When the (111) surface of AcOsGe3 (Pm-3n) is calculated with r2SCAN meta-GGA, the surface energy is 1.09 J/m².
When the (110) surface of Y2Co3Al9 (Cmcm) (no spin) is calculated with r2SCAN meta-GGA, the work function is 4.32 eV.
When monoclinic KSi8As3 (P2_1/m) is calculated with r2SCAN meta-GGA, the net magnetic moment is 0.00 μB per atom.
When orthorhombic ZnTi6N4 (Cmcm) is calculated with r2SCAN meta-GGA, the bulk modulus is 215 GPa.
When orthorhombic Co2FeSi (Cmcm) is calculated with r2SCAN meta-GGA, the largest atomic moment is 3.12 μB, the magnetisation is 1.57 T, the size of the spin polarisation at Fermi level is 26 % and the lead of parallel spins over the best other order is 134 meV per magnetic atom. Experimentally, Co2FeSi (Fm-3m) has a saturation magnetisation of 1.546 T (bulk). Experimentally, Co2FeSi (L2_1 full Heusler, Fm-3m) has an ordered moment of 2.6 μB (for Fe, 300 K, XMCD at L2).
We ran a learned potential, on a structure that the potential relaxed and DFT didn't on orthorhombic Ba2Zr6N9 (Immm) and found that its volume by a learned potential, on a structure that it relaxed and DFT didn't is 16.54 Å³ per atom, its formation energy by a learned potential, on a structure that it relaxed and DFT didn't is -1.533 eV per atom and its energy above rivals by a learned potential, on a structure that it relaxed and DFT didn't is 69 meV per atom.
When AlV4S8 (R3m) is calculated with HSE06 hybrid DFT, the calculated least direct gap is 1.15 eV.
When monoclinic SrY2Al2Ge2Te3 (110) (Cm) is calculated with r2SCAN+rVV10, the surface energy is 0.71 J/m².
When W2B3 (Cmcm) is calculated with r2SCAN meta-GGA, the formation energy is -0.19 eV per atom.
We ran r2SCAN meta-GGA on trigonal Au2Ti7N6 (P-3m1) and found that its net magnetic moment is 0.00 μB per atom.
When Co2Ni2Cu (I4/mmm) is calculated with r2SCAN meta-GGA, the largest atomic moment is 1.99 μB, the magnetisation is 1.06 T, the size of the spin polarisation at Fermi level is 58 % and the lead of parallel spins over the best other order is 6 meV per magnetic atom.
We ran r2SCAN meta-GGA on hexagonal Ba5Ta2O9I2 (P6_3/mmc) and found that its bulk modulus is 41 GPa.
When Sr2Y3Pd9P7 (P-6) is calculated with r2SCAN+rVV10, the formation energy is -1.08 eV per atom.
When the He_i defect in trigonal NaZr6C2 (P-3m1) is calculated with r2SCAN meta-GGA, the binding energy of one added He atom is -0.89 eV, the volume that one added He atom takes up is 8.8 Å³ and the change of the cell's net moment with one He atom added is -0.49 μB.
When Hf on Ga's site in Ga3AlP4 (I-42m) is calculated with the study of a defect in HSE06 (with r2SCAN's lattice and size correction), the defect's deepest level by HSE06, from the nearer band edge is 0.60 eV and the Hf's donor level below the conduction-band bottom, by HSE06 is 0.60 eV.
We ran r2SCAN meta-GGA on hexagonal CaNi5Pt42 (P-6m2) and found that its largest atomic moment is 1.30 μB, its magnetisation is 0.24 T, its size of the spin polarisation at Fermi level is 19 % and its lead of parallel spins over the best other order is 15 meV per magnetic atom.
When orthorhombic La2AcBC2N (010) (Cmcm) is calculated with r2SCAN meta-GGA, the work function is 1.82 eV.
We ran derived from HSE06, and from the study of self-trapping (r2SCAN, with the carrier's self-interaction removed), with any spin-orbit correction on trigonal Sc2TeO6 (scandium tellurate) (P321) and found that its calculated band gap, with any spin-orbit shift, less the depth of the self-trapped hole's level is 3.05 eV.
When monoclinic K16BiV15O48 (Pm) is calculated with r2SCAN meta-GGA, the volume is 15.8 Å³ per atom.
We ran r2SCAN meta-GGA on orthorhombic Ni6Ge6P (Pmn2_1) and found that its density is 7.49 g/cm³, its energy above competing phases is 46 meV/atom, its cohesive energy is 4.42 eV/atom and its states at Fermi level is 0.31 per eV per atom.
When the (11-21) surface of Zr5Al3C (P63/mcm) is calculated with r2SCAN meta-GGA, the surface energy is 1.95 J/m².
When orthorhombic Cs2Hg3C22 (Cmcm) is calculated with r2SCAN meta-GGA, the net magnetic moment is 0.00 μB per atom.
We ran derived from a search for surface states (r2SCAN) on thortveitite-type indium disilicate and found that its share of the crystal's semilocal gap that the face keeps is 83 %.
We ran r2SCAN meta-GGA on orthorhombic NaRh2O4 (010) (Pmmn) and found that its surface energy is 0.48 J/m².
We ran r2SCAN meta-GGA on cubic TmIr (Pm-3m) (treated as non-magnetic) and found that its density is 15.88 g/cm³ and its states at Fermi level is 0.344 per eV per atom.
When rhombohedral Ba3Mo2O6N2 (R-3m) is calculated with r2SCAN meta-GGA, the net magnetic moment is 0.00 μB per atom.
We ran HSEsol on monoclinic Zn2Al2Se5 (P2_1) and found that its formation energy is -0.93 eV per atom.
When Tl31Ga(P2O7)8 (P3) (no spin) is calculated with r2SCAN meta-GGA, the formation energy is -1.78 eV per atom.
When tetragonal Ti2NbAl (114) (I4/mmm) is calculated with r2SCAN meta-GGA, the surface energy is 2.22 J/m².
We ran r2SCAN meta-GGA on monoclinic Cu2GaS3 (Cc) and found that its volume is 18.2 Å³ per atom.
We ran r2SCAN meta-GGA on tetragonal LiTa3Ru4 (101) (I4/mmm) and found that its surface energy is 2.83 J/m².
When MgNi2P2 (I4/mmm) is calculated with r2SCAN meta-GGA, the formation energy is -0.59 eV per atom.